Within r2SCAN+D4, P-AuBr (ε_[100] = -4.5%, uniaxial) (remark: without LO-TO splitting) is found to have a highest optical phonon frequency at Γ of 242 cm-1.

monoclinic Ga1 In1 N6 Sc4 [C2/m] was studied in PET-OMAD-S (machine-learned potential), where its incompressibility equals 203 GPa.

cubic Co3 Ir1 [Pm-3m] was studied in DFT-PBEsol (remark: doubtful; without LO-TO splitting), where its highest optical phonon frequency at Γ equals 220 cm-1.

tetragonal Ge2 La1 Ni2 [I4/mmm] (using the LaNi<sub>2</sub>P<sub>2</sub> cell parameters) was studied in DFT-PBE, where its average nearest-neighbor distance ⟨d<sub>NN</sub>⟩ equals 2.474 angstrom and its ⟨d<sub>NN</sub>⟩ (Ge site, 5-fold coordination) equals 2.354 angstrom.

orthorhombic ordered Sn<sub>0.5</sub>Ge<sub>0.5</sub>O<sub>2</sub> [Pnc2] ((001)-plane biaxial strain: +1.5%) was studied in PET-MAD-S 1.6+D3(BJ) (machine-learned potential), where its strain energy per atom equals 5.666 meV per atom and its ⟨σ<sub>∥</sub>⟩ (tension positive) equals 5.777 GPa.

Within SCAN, RhCo2Ag [P3m1] is found to have a V/N of 13.1 Å3/atom.

In experiments on Al1 Ga1 O3 (alloy, R-3c), the band gap is 6.45 eV (film, XPS energy-loss onset). rhombohedral Al1 Ga1 O3 [R3c] ((10-10)-plane biaxial strain: +1.5%) was studied in WC, where its computed bandgap energy equals 3.63 eV.

trigonal ordered SnBr<sub>0.5</sub>I<sub>1.5</sub> [P3m1] was studied in PBE+D3(BJ) (remark: without LO-TO splitting), where its highest optical phonon frequency at Γ equals 153 cm-1.

Within MACE-MPA-0 (machine-learned potential), monoclinic La2 O8 P1 Ta1 [Cm] is found to have a formation enthalpy of -3.04 eV/atom.

Within PBE+SOC, cubic Hf1 N1 [Fm-3m] (using the TiN cell parameters) is found to have a DOS near E<sub>F</sub> (about ±0.2 eV) of 0.251 states/eV per atom and a mean magnitude of the group velocity on the Fermi surface of 12.31 10⁵ m/s.

Ge3SiO8 [P2/m] (+2% biaxial strain in the (100) plane) was studied in DFT (r2SCAN), where its effective mass of electrons equals 0.29 m0.

Within DFT-PBE, tetragonal CaMnO<sub>3</sub> is found to have a cell length a of 5.253 angstrom, a lattice parameter c of 7.636 angstrom, a density of 4.508 g/cm^3 and an average nearest-neighbor distance ⟨d<sub>NN</sub>⟩ of 2.002 angstrom.

orthorhombic Cr1 O4 Ta1 [Pmn2<sub>1</sub>] was studied in DFT (r2SCAN) (remark: doubtful), where its effective mass of electrons equals 2.07 m0.

Within DFT-PBEsol, cubic In1 O3 W1 [Pm-3m] is found to have a computed bandgap energy of 0.00 eV.

Within MACE-MPA-0 (machine-learned potential), trigonal Cu2 Pt1 Rh1 [P3m1] is found to have a lowest zone-center optical phonon frequency (negative if imaginary) of 33.11 cm-1.

In experiments on Au (Fm-3m), the density is 19.32 g/cm³ (fcc, 273 K) and a = 4.07 Å (fcc, 298 K). Within DFT-PBEsol, cubic Au [Fm-3m] is found to have a density of 18.98 g/cm^3, an average nearest-neighbor distance ⟨d<sub>NN</sub>⟩ of 2.900 angstrom, a cell length a of 4.101 angstrom and a ⟨d<sub>NN</sub>⟩ (Au site, 12-fold coordination) of 2.900 angstrom.